Simulation summary

GFN1-xTB (tight binding) predicts that wurtzite gallium phosphide [P63mc] has a volume of 22.5 Å³ per atom. As measured, GaP (F-43m) has a volume of 20.24 Å³/atom (diffraction).
LAK predicts that MoRuHg [I4mm] has a formation energy of 0.46 eV per atom.
rev-vdW-DF2 predicts that Be2Pb2BiSb3 [C2] has a density of states within about 0.2 eV of the Fermi level of 0.160 states/eV per atom.
r2SCAN meta-GGA gives MgInBr2Cl [P4/mmm] a calculated band gap of 3.12 eV.